formula  symmetry  system  method  result  experimental value
CsICl2  P6_3/mmc, hexagonal  -  LDA  average high-frequency dielectric constant 2.465; long-wavelength index of refraction (isotropic average) 1.570; double refraction (ne − no) 0.383  CsICl2 (R-3m): refractive index 1.611 (at 589 nm, in the basal plane, grain immersion in white light)
TiAgF6  P-1, triclinic  -  PBEsol  largest local magnetic moment (spin contribution) 0.592 μ_B  -
Rh2CuAl2  P3m1, trigonal  -  HSE06  volume per atom 14.8 Å^3/atom  -
MgBe4S2Se3  R3m, rhombohedral  -  r²SCAN  lowest optical phonon frequency at Γ (imaginary shown as negative) 56.04 cm-1; average high-frequency dielectric constant 5.068; long-wavelength index of refraction (isotropic average) 2.251; double refraction (ne − no) -0.016  -
LuNbS4  C2/c, monoclinic  -  r²SCAN  volume per atom 21.0 Å^3/atom  -
Pb2SSe  I4_1/amd, tetragonal  -  HSE06  a-axis length 6.075 angstrom; unit-cell edge length c 12.14 angstrom; mass per unit volume 7.790 g cm⁻³; mean distance to the closest neighbouring atom 2.980 angstrom; shortest S–neighbor distance in the first coordination shell 2.960 angstrom; maximum distance from S to its first-shell neighbors 3.039 angstrom  -
Na2InYI6  R3, rhombohedral  -  r²SCAN  volume per atom 41.4 Å^3/atom  -
Cd3STe2  Cmc21  on the lattice of Hg3STe2  HISS  calculated smallest direct gap 2.006 eV  -